HSE06 gives Ti2FeIr2PdZn2 (P-4m2, no. 115) a bulk modulus B_0 of 214 GPa.
r2SCAN+D3(BJ) gives Sn2TeSe6 (P-31m, no. 162) a bulk modulus B_0 of 30 GPa.
r2SCAN predicts that Ta7Fe (Im-3m, no. 229) has a bulk modulus B_0 of 204 GPa.
r2SCAN predicts that V7Zn (I4/mmm, no. 139) has a bulk modulus B_0 of 182 GPa.
r2SCAN predicts that WIr4Ag3 (I4/mmm, no. 139) has a bulk modulus B_0 of 223 GPa.
PET-OMat-S (machine-learned potential) gives Na2SiMoN4 (I-4, no. 82) a bulk modulus B_0 of 81 GPa.
LDA gives CrSi2 (Fddd, no. 70) a bulk modulus B_0 of 219 GPa. Experiment gives CrSi2 (P6222) a bulk modulus of 172 GPa (single crystal).
HSE06 gives Ba6NiCu (P-31c, no. 163) a bulk modulus B_0 of 12 GPa.
PET-MAD-S 1.6 (machine-learned potential) predicts that HgSnAs2 (Cm) has a bulk modulus B_0 of 55 GPa.
rVV10 predicts that TiTa2SnS8 (P2/m, no. 10) has a bulk modulus B_0 of 40 GPa.
PET-MAD-S 1.6 (machine-learned potential) predicts that ordered Al0.625Ga0.375Sb0.5As0.5 (Cm, no. 8) has a bulk modulus B_0 of 58 GPa.
r2SCAN predicts that rock-salt NbC (Fm-3m) has a bulk modulus B_0 of 313 GPa. When it is measured, the bulk modulus is 300 GPa (room-temperature experiment of Brown et al. 1966).